First-principles data

When orthorhombic Sc2S2BrI (Pmm2) is calculated with rVV10, the hole mass (harmonic mean over directions) is 0.454 m_e, the shear modulus (Hill average) is 19.97 GPa, the Young's modulus (Hill average) is 48.47 GPa and the Poisson's ratio (Hill average) is 0.214.
When TlCu2InCl6 (R-3) (at 4 GPa) is calculated with GW (G0W0 from HSE06), the theoretical band gap is 3.88 eV.
We ran PBEsol on rhombohedral KYS2 (R-3m) (+2% biaxial strain in the (11-20) plane) and found that its lowest optical phonon at the zone centre (negative if imaginary) is 92.82 cm⁻¹, its mean electronic relative permittivity is 4.927 and its long-wavelength refractive index (mean over directions) is 2.220.
When rhombohedral In2BAl2N5 (R3m) is calculated with r2SCAN, the density is 5.250 g/cm³, the mean distance to the nearest neighbour is 1.831 Å, the lattice constant a is 3.178 Å, the lattice constant c is 39.53 Å and the mean distance from the B site to its 4 nearest neighbours is 1.804 Å.
When orthorhombic TaMoCo2 (Cmmm) is calculated with AM05, the density of states within about 0.2 eV of the Fermi level is 0.937 states/eV per atom and the mean Fermi velocity is 3.932 10⁵ m/s.
When monoclinic Y2HfN2 (C2/m) is calculated with BEEF-vdW, the volume is 16.7 Å³ per atom.
When monoclinic Na2AuCoO4 (Cm) (+1.5% biaxial strain in the (100) plane) is calculated with OFR2, the largest spin moment on one atom is 1.564 μB.
When tetragonal BeCuAgSnTe4 (I-4) is calculated with LDA (remark: doubtful: it includes the strain energy of another functional's geometry), the energy of mixing from BeCu2SnTe4 and BeAg2SnTe4 in the I-4 structure is -6.734 meV/atom.
When zircon-type ScVO4 (I41/amd) is calculated with r2SCAN, the volume is 11.8 Å³ per atom. Experimentally, it has a volume of 11.72 Å³/atom (diffraction).
We ran PBEsol on MgZn2S3 (P3m1) and found that its lowest optical phonon at the zone centre (negative if imaginary) is 59.70 cm⁻¹.
When monoclinic Ge2SSe3 (C2/m) is calculated with rVV10, the density of states within about 0.4 eV of the Fermi level is 0.408 states/eV per atom.
We ran r2SCAN+D3(BJ) on monoclinic TlCl2Br (Cm) (at 1.5 GPa) and found that its volume is 27.4 Å³ per atom.
When orthorhombic Au2ZnSiS4 (Pmn21) is calculated with PBEsol+D3, the formation energy is -0.40 eV per atom.
When NbVMo2 (P4/mmm) is calculated with rSCAN, the density of states within about 0.2 eV of the Fermi level is 0.652 states/eV per atom and the mean Fermi velocity is 6.702 10⁵ m/s.
We ran PET-OMAD-S (machine-learned potential) on α-AgGaO2 (R-3m) (-1% uniaxial strain along [11-20]) (remark: without LO-TO splitting) and found that its highest zone-center phonon frequency is 642 cm⁻¹. As measured, unstrained AgGaO2 (3-layer polytype, R-3m) has a highest zone-centre phonon of 674 cm⁻¹ (powder, Raman).
When tetragonal Al4P3As (I-42m) (+2.4% uniaxial strain along [001], other dimensions held) is calculated with PBEsol, the energy relative to the unstrained cell is 4.475 meV/atom and the uniaxial stress, positive in tension is 2.894 GPa.
When monoclinic BaYBS4 (C2/m) is calculated with PBEsol, the theoretical smallest direct gap is 1.466 eV.
When Ta5VCN2 (P3m1) is calculated with PBEsol, the lowest optical phonon at the zone centre (negative if imaginary) is 53.92 cm⁻¹, the resistivity from phonons at 300 K (in the basal plane) is 27.95 μΩ cm, the resistivity from phonons at 300 K (along c) is 26.79 μΩ cm, the electron-phonon coupling constant λ is 0.481 and the electrons' mean free path at 300 K is 4.900 nm.
We ran LDA on tetragonal Mn2P (I4/mcm) (+3.6% shear strain between [001] and [110]) and found that its density of states within about 0.2 eV of the Fermi level is 1.164 states/eV per atom, its energy relative to the unstrained cell is 4.580 meV/atom and its shear stress is 3.900 GPa.
When orthorhombic MoSSe (Pnma) is calculated with PBEsol, the bulk modulus is 124 GPa.
We ran r2SCAN on rhombohedral Sr2AuN (R-3m) and found that its density is 6.591 g/cm³, its mean distance to the nearest neighbour is 2.781 Å, its lattice constant a is 3.885 Å, its lattice constant c is 22.33 Å and its mean distance from the Sr site to its 3 nearest neighbours is 2.621 Å.
We ran HISS on orthorhombic BaZn2AlGe (Fmm2) and found that its volume is 22.0 Å³ per atom.
We ran PBEsol on monoclinic Pb2CdS2Se (Cm) and found that its lowest optical phonon at the zone centre (negative if imaginary) is 34.76 cm⁻¹.
We ran MN15-L on tetragonal SrCdSn2P4 (I-4) and found that its hole mass (harmonic mean over directions) is 0.332 m_e.
We ran B1WC on tetragonal TlPO4 (I-4) and found that its theoretical band gap is 3.78 eV.
When monoclinic In3AsS3 (Cm) is calculated with PBEsol, the lowest optical phonon at the zone centre (negative if imaginary) is 27.34 cm⁻¹.
When cubic Rb2MgHgF6 (Fm-3m) is calculated with PET-MAD-S 1.6 (machine-learned potential) (remark: without LO-TO splitting), the highest zone-center phonon frequency is 496 cm⁻¹.
We ran HSE06 on monoclinic In3Al3P5Bi (Cm) (remark: without LO-TO splitting) and found that its highest zone-center phonon frequency is 431 cm⁻¹.
We ran PBEsol on thortveitite-type Sc2Ge2O7 (C2/m) and found that its highest zone-centre vibration of the computed cell is 993.0 cm⁻¹.
When rhombohedral RbK4AgSb2 (R-3m) is calculated with HSE06, the volume is 38.6 Å³ per atom.
We ran PET-MAD-S 1.6 (machine-learned potential) on LaAg2Ga2 (I4/mmm) (remark: without LO-TO splitting) and found that its highest zone-center phonon frequency is 210 cm⁻¹.
When orthorhombic Nb2WSi6 (C222) is calculated with HSE06, the density of states within about 0.2 eV of the Fermi level is 0.205 states/eV per atom.